## rhombohedral InScSeTe2 in R3m, no. 160
DFT (LDA) results
volume: 27.3 Å³/atom

## triclinic GeO8Si2Sn in P1, no. 1, (001) biaxial strain, ε = +1%
PET-MAD-S 1.6 (machine-learned potential) results
energy relative to the unstrained cell: 0.324 meV/atom
mean in-plane stress, positive in tension: 0.338 GPa

## 4H-SeZn
DFT-PBEsol results
volume: 22.4 Å³/atom
experimental value: SeZn (F-43m): volume 22.76 Å³/atom (diffraction)

## Sn2GeSi3N8 in Pm
DFT-PBE results
volume: 12.6 Å³/atom